Simulation summary

Formula  Space group  System  expt.  Functional  Remark  Result
rhombohedral La4Ni13Br  #166  -  -  r²SCAN  -  bulk elastic modulus 61 GPa
trigonal NaMgAlH6  #150  -  -  r²SCAN  -  magnetization M 0.00 μB/atom
tetragonal Hf5C3Bi2  #139  -  -  r²SCAN  -  magnetization M 0.00 μB/atom
TaNb11Si11B  Cm  (42-1) surface  -  r²SCAN  -  surface energy γ 1.52 J m⁻²
orthorhombic Cs2CuSbSe4  #70  -  -  HSE06  -  theoretical smallest direct gap 1.82 eV; density 4.30 g/cm3
orthorhombic Zn2AlO2(BO3)  #55  -  -  r²SCAN  -  volume per atom 9.2 Å³/atom
rhombohedral Zr4Co7Cu  #166  -  -  r²SCAN  -  E_f -0.19 eV atom⁻¹
hexagonal Sc2B3C  #191  species: O2  -  r²SCAN  -  negative of the reaction energy for O2 uptake 10.49 eV per molecule; first-step gravimetric O2 capacity 8.9 %
HfMoCo2Si2  Cmc21  -  -  r2SCAN+rVV10  -  density 9.73 g/cm3; formation energy ΔEcp relative to the most competing phases 89 meV/atom; E_coh 5.94 eV atom⁻¹; D(EF) 0.52 per eV per atom
trigonal ferric arsenate  #152  -  FeAsO4 (P21/c): volume = 12.36 Å³/atom (diffraction)  r2SCAN+U  -  volume per atom 14.7 Å³/atom
CsNd12Co12Si12  Cmmm  -  -  r2SCAN+rVV10  4f moments left out; the magnetic order is undecided  largest atomic magnetic moment 0.77 μ_B; spontaneous magnetization 0.00 T; magnitude of the spin polarization at the Fermi level 0.00 %; ferromagnetic stabilization energy relative to the lowest competing magnetic order -11 meV per magnetic atom
B20 CoSi  P213  (210) surface, no spin  CoSi (P213): work function = 4.87 eV (polycrystal)  r²SCAN  -  work function Φ 4.89 eV
tetragonal Mn11Pd21  #123  (100) surface  -  r²SCAN  -  surface energy γ 1.65 J m⁻²
tetragonal BaCdO  #129  (110) surface  -  r²SCAN  on (110), with the saddle 0.15 eV below the gas  NH3 dissociation barrier starting from the gas-phase molecule at the r2SCAN level 0.00 eV
monoclinic TiAs2O5  #14  -  -  evGW0  -  theoretical Eg 6.52 eV
monoclinic Na2Ho2SnGe3Te8  #6  -  -  r2SCAN+rVV10  -  volume per atom 30.3 Å³/atom